Simulation summary

Crystal, Space group, System, Method, Remark, Computed E_gap [eV], experiment
CaFe2Se4, Fd-3m, -, PBE, not the ground state, 0.00, -
CdCu, Amm2, fixed AuCu cell, WC, -, 0.00, -
4H-SiC, -, -2% uniaxial strain parallel to [0001], HSE06, -, 3.11, "unstrained SiC (4H, P63mc): band gap 3.2 eV (scanning tunnelling spectroscopy)"
Ge5Si3, P3m1, -0.8% uniaxial strain parallel to [1-100], GFN1-xTB (tight binding), -, 0.15, -
SbB7N8, Amm2, -, PBEsol, -, 0.00, -
FeCo2NiGe8, P4/mmm, at 4 GPa, PBE, -, 0.00, -
Ga5AlN6, P3m1, fixed In5AlN6 cell, HSE06@PBE, -, 1.34, -
Si3P4, P31c, -, RPBE+D3, -, 0.81, -
Nb2CN, R-3m, "+1% (10-10) biaxial strain, out-of-plane dimension fixed", LDA, -, 0.00, -
TiWO5, I4mm, -, HSE06, -, 2.04, -
HfReS3Se, P3m1, -, rev-vdW-DF2, -, 0.00, -
n = 3 Ruddlesden–Popper Sr4Ti3O10, -, -, PBE, -, 1.85, "Sr4Ti3O10 (I4/mmm): band gap 3.39 eV (film, 49.3 nm, in the basal plane, ellipsometry and reflectivity)"
C14 TaCr2, -, at 15 GPa, PBE, -, 0.00, -
ScInO3, R3c, -, HSE06, -, 4.42, -
BaNCTeCl, P21/m, (100)-plane biaxial strain: +2.4%, PBEsol, -, 2.77, -
Ti2Sn2S7Se, -, free-standing 2D crystal, MS2, -, 0.00, -
FeAs2S4, Pnma, at 3 GPa, HSEsol, doubtful, 1.72, -
anhydrite (CaSO4), Cmcm, -, HSE06@PBE, -, 8.11, -
CuAu-ordered GaAlAs2, P-4m2, -3% uniaxial strain along [100], HSE06@PBE, -, 1.57, -
ZrTiN2, P4/mmm, "-2.4% biaxial strain in the (001) plane, other dimensions held", PBE, -, 0.00, -
CsNaCl2, R-3m, "+3% (0001) biaxial strain, out-of-plane dimension fixed", PBEsol+SOC, -, 4.30, -
Ba2ZrTiO6, P4/mmm, -, PBE, -, 1.80, "Ba2ZrTiO6 (alloy, Pm-3m): band gap 3.3 eV (diffuse reflectance)"
ScNbO4, I-4m2, -, PBEsol0, -, 4.20, "ScNbO4 (monoclinic wolframite-type, P2/c): band gap 4.8 eV (powder, UV-vis diffuse reflectance)"
MgAg2, P63/mmc, -, optB88-vdW, -, 0.00, -